- B2PSb (P-4m2): rSCAN volume 14.6 Å³/atom
- L12 Ni3Si: DFT-PBEsol (remark: doubtful) phonon-limited resistivity at 300 K 36.2 μΩ cm; vs observed: resistivity = 90 μΩ cm (295 K, upper end of the range 80–90 quoted in a review's table)